Calculated properties

Compound & Symmetry & System & Functional & Remark & Result & observed \\
\hline
Ag4CuIn & P4/mmm & - & LDA & doubtful: it includes the strain energy of another functional's geometry & formation energy per atom 0.05 eV per atom & - \\
CdIn2Se4 & Fmm2 & Pb substituting for In (site 2 of 2), 1 in 8 & HSE06 & - & computed maximum gap around the Fermi energy 0.619 eV; computed occupied-unoccupied gap 0.000 eV & undoped CdIn2Se4 (α, P-42m): band gap = 1.61 eV (83 K, indirect, photoconductivity) \\
MgVF6 & No. 148 & neutral interstitial F, 32-atom cell, μi = μi(pure element) & optB88-vdW & doubtful: it includes the strain energy of another functional's geometry & defect formation energy -1.02 eV & - \\
WNi7 & No. 187 & Pd incorporated on the Ni sublattice (site 3 of 3), substitution level 1/21 & PBEsol & - & electronic DOS in a window of about ±0.4 eV centered on the Fermi energy 1.276 states/eV per atom & - \\
Pb4SnS5 & C2/m & - & HISS+SOC & doubtful & effective mass of electrons 0.08 m_0 & - \\
gittinsite (CaZrSi2O7) & - & Bi incorporated on the Si sublattice, substitution level 1/6 & HSE06 & - & computed maximum gap around the Fermi energy 3.108 eV; computed occupied-unoccupied gap 1.510 eV; total magnetization of the cell 1 Bohr magnetons; maximum local spin moment 0.281 Bohr magnetons & - \\
CrOCl & No. 59 & sheet, 1-layer-thick film & rev-vdW-DF2 & - & valence band maximum below the vacuum level 5.82 eV & - \\
YBiO4 & No. 141 & - & TASK & doubtful & directionally averaged hole effective mass (harmonic mean) 0.989 m_0 & - \\
RbCaCl3 & No. 161 & (11-20) slab, t_film = 3.8 Å & PBEsol+D3 & - & conduction band minimum below the vacuum level 1.53 eV & - \\
CaWO4 & No. 15 & Mo incorporated on the W sublattice, substitution level 1/4 & r2SCANh & - & computed maximum gap around the Fermi energy 4.883 eV; computed occupied-unoccupied gap 4.883 eV & - \\
Co2CuAl3 & No. 123 & (101) slab, t_film = 8.1 Å & MS1 & - & spin polarization ratio near the Fermi energy 15.55 %; maximum local spin moment 1.460 Bohr magnetons & - \\
TiRh4Zn2Ge & P4/mmm & Al substituting for Ge, 1 in 4 & r2SCAN & - & cell length a 4.219 Å; c-axis lattice parameter 6.098 Å; average distance from the impurity site to the 8 nearest atoms 2.605 Å; volume change per atom -0.203 % & - \\
PbMn2Cl6 & P-31m & - & SOGGA & - & magnetic moment 1.11 μB per atom & - \\
hexagonal GdInO3 & - & Ag incorporated on the In sublattice, substitution level 1/6 & DD-RSH-CAM & - & computed occupied-unoccupied gap 2.880 eV; total magnetization of the cell 42 Bohr magnetons; maximum local spin moment 6.989 Bohr magnetons & - \\
Ta8Ag3Au & P1 & - & PET-OMat-S (machine-learned potential) & - & formation energy per atom 0.16 eV per atom & - \\
Co6PdNi & No. 156 & - & PBEsol & - & polycrystalline transverse sound velocity 3.251 km/s; elastic Debye temperature θD 486.0 K & - \\
NbPd5Al & P4/mmm & - & PBEsol & - & electronic DOS in a window of about ±0.4 eV centered on the Fermi energy 0.486 states/eV per atom & - \\
Ga4N3As & Cm & (010) surface, 5.0 Å film & HSE06 & doubtful: it includes the strain energy of another functional's geometry & surface energy per unit area 0.82 J/m² & - \\
MgEr2 & No. 139 & (001) slab, t_film = 6.6 Å & MACE-MPA-0 (machine-learned potential) & - & surface energy per unit area 1.21 J/m² & - \\
CuAl2-type Ta2Ni & - & Ag incorporated on the Ni sublattice, substitution level 1/8 & PBEsol & - & energy of substitution 2.30 eV & - \\
TiMn2Pt & No. 123 & Zr incorporated on the Ti sublattice, substitution level 1/8 & PBEsol & - & energy of substitution 0.25 eV & - \\
Hf3Sb & No. 1 & As incorporated on the Sb sublattice, substitution level 1/8 & r2SCAN & - & energy of substitution -0.98 eV & - \\
FeSi-type RuSi & - & Sr incorporated on the Ru sublattice, substitution level 1/16 & HSEsol & - & computed maximum gap around the Fermi energy 0.423 eV; computed occupied-unoccupied gap 0.423 eV & undoped RuSi (P213): band gap = 0.31 eV (activated resistivity) \\
La3RhIn3Si2 & No. 157 & Pb incorporated on the In sublattice, substitution level 1/9 & PBEsol & - & energy of substitution 0.51 eV & - \\